Q: What does MACE-MPA-0 (machine-learned potential) give for NiAg$_{3}$ (P4/mmm) (-1% uniaxial strain along [110])?
A: The atomic volume is 16.2 Å³/atom.

In the lab, CuO (C2/c) shows a volume of 10.11 Å³/atom (diffraction).
Q: What does SevenNet-l3i5 (machine-learned potential) give for cupric oxide (P6$_{3}$mc)?
A: The atomic volume is 11.7 Å³/atom.

Task: estimate the r2SCAN result for PbTiO$_{2}$S (P4/mmm).
Answer: atomic volume 15.4 Å³/atom

Task: estimate the PET-OMAD-S (machine-learned potential) result for CdSnP2 (R3m).
Answer: atomic volume 25.2 Å³/atom

Q: What does SevenNet-0+D3(BJ) (machine-learned potential) give for LaPb$_{2}$NbO$_{6}$ (Amm2)?
A: The atomic volume is 17.8 Å³/atom.

Q: What does PBE give for ordered Ta$_{0.5}$Nb$_{0.5}$N (Pmm2) (+1.2% biaxial strain in the (100) plane)?
A: The atomic volume is 11.2 Å³/atom.

Q: What does PET-MAD-S 1.6 (machine-learned potential) give for CoZr$_{3}$Ni$_{2}$Si$_{3}$ (P3m1) (-1% biaxial strain in the (0001) plane)?
A: The atomic volume is 16.5 Å³/atom.

Task: estimate the PBEsol result for AuIn3 (I4/mmm).
Answer: atomic volume 22.5 Å³/atom